crystal  symmetry  case  method  calculated energy gap [eV]  measured
Na2LiCoH6  Fm-3m  (110) surface, 4.9 Å film  SOGGA  2.07  -
orthorhombic TiIrGe (001) surface  Pnma, #62  film thickness 3.7 Å  HSE  0.00  bulk TiIrGe (Pnma): band gap 0 eV (a metal, no gap)
Cd4HgSeTe4  Cm  (010) surface, 9.1 Å film  HISS  2.25  -
monoclinic ordered Rb0.5K0.5SbS2 (100) surface  C2, #5  film thickness 7.6 Å  AM05  1.94  -
TiNiGe half-Heusler  -  -  evGW0@r2SCAN  1.14  -
monoclinic Hf3Se4 (010) surface  C2/m, #12  film thickness 8.9 Å  r²SCAN  0.00  -
orthorhombic La2Al2Ge (100) surface  Cmcm, #63  film thickness 4.1 Å  HSE  0.00  -
LaIrAl3  -  (100) film, about 9 Å thick  rev-vdW-DF2  0.00  -
tetragonal ScFe4As2 (100) surface  P4_2/mnm, #136  film thickness 10.4 Å  HISS  0.00  -
tetragonal SrMgHfPt2 (100) surface  I-4m2, #119  film thickness 8.7 Å  HSE  0.00  -
monoclinic ordered Hf0.6Ti0.4Se1.6Te0.4  Cm, #8  -  rev-vdW-DF2  0.00  -
tetragonal MoIr2Co (100) surface  I4/mmm, #139  film thickness 7.6 Å  r²SCAN  0.00  -